First-principles data

ScLuTa2O8 in P2, +3% uniaxial strain along [001] | DFT-PBEsol | directionally averaged hole effective mass (harmonic mean): 2.529 mₑ
2H-germanium, +1.2% shear deformation between [11-20] and [0001] | DFT (r2SCAN) (remark: without LO-TO splitting) | ω_max(Γ): 300 cm^-1; vs experiment: unstrained Ge (4-layer polytype, P63/mmc): highest zone-centre phonon 299 cm⁻¹ (powder, Raman)
MnCoAs in P4/nmm, ε_biax = +1% in the (001) plane | DFT-PBEsol | volume: 13 Å3/atom
In3NPAs in Cm | MACE-MPA-0 (machine-learned potential) | ΘD (elastic): 248.3 K